Calculated properties

We ran PET-MAD-S 1.6 (machine-learned potential) on tetragonal Li2CuBiS4 [I-42m] and found that its compression modulus is 43 GPa.
We ran DFT (PBEsol) on orthorhombic CsAlH2 [Cmcm] and found that its compression modulus is 17 GPa.
When tetragonal Ga4PAs2Sb [P-4m2] is calculated with DFT (r2SCAN), the compression modulus is 70 GPa.
When orthorhombic RuRh5 [Cmmm] is calculated with DFT (PBEsol), the compression modulus is 304 GPa.
We ran DFT (PBEsol) on tetragonal Nb4Ni4Si3Ge [I4mm] and found that its compression modulus is 215 GPa.
We ran DFT (PBEsol) on tetragonal Sr4PtAu [P4/mmm] and found that its compression modulus is 32 GPa.
When cubic Mg3Ca [Fm-3m] is calculated with DFT (r2SCAN), the compression modulus is 32 GPa.
When orthorhombic Ag2ZnGa [Cmmm] is calculated with hybrid DFT (HSE06) (remark: doubtful: it relaxed to a cell whose proportions differ from the given one's by over 8%), the compression modulus is 80 GPa.
We ran SevenNet-l3i5 (machine-learned potential) on cubic CsTaF3 [Pm-3m] and found that its compression modulus is 75 GPa.
When monoclinic MnCo2Ni2 [C2/m] is calculated with MEAM (force field), the compression modulus is 183 GPa.
We ran PET-MAD-S 1.6 (machine-learned potential) on trigonal ordered ZnSe0.5Te0.5 [P3m1] and found that its compression modulus is 53 GPa.
When trigonal In3Ga3P5As [P3m1] is calculated with PET-OMat-S (machine-learned potential), the compression modulus is 62 GPa.
We ran MACE-MPA-0 (machine-learned potential) on hexagonal Sc3RhAl3Si2 [P-62m] and found that its compression modulus is 103 GPa.
When rhombohedral Zr2WV3 [R-3m] is calculated with hybrid DFT (HSE06), the compression modulus is 175 GPa.
We ran PET-OMat-S (machine-learned potential) on monoclinic Mg2Cd2Se3Te [Pm] and found that its compression modulus is 41 GPa.
We ran hybrid DFT (HSE06) on LaTi2Ir2 [I4/mmm] and found that its compression modulus is 146 GPa.
When chalcopyrite copper gallium sulfide [I-42d] is calculated with DFT (PBEsol), the compression modulus is 87 GPa. As measured, it has a bulk modulus of 97 GPa.
We ran hybrid DFT (HSE06) on Rb4SSe [P4/mmm] and found that its compression modulus is 16 GPa.
When monoclinic ordered SiSe0.5S1.5 [C2] is calculated with PET-OMAD-S (machine-learned potential), the compression modulus is 26 GPa.
When cubic Cu7Te [Fm-3m] is calculated with DFT (PBEsol), the compression modulus is 137 GPa.
When triclinic K2Bi2O5 [P1] is calculated with DFT (PBEsol), the compression modulus is 26 GPa.
We ran PET-OMat-S (machine-learned potential) on trigonal Mg2Cd4SeTe5 [P3m1] and found that its compression modulus is 36 GPa.
We ran DFT (PBEsol) on trigonal Ta2Nb3WC6 [P3m1] and found that its compression modulus is 340 GPa.
We ran DFT (PBEsol) on rhombohedral W2TaVC4 [R-3m] and found that its compression modulus is 359 GPa.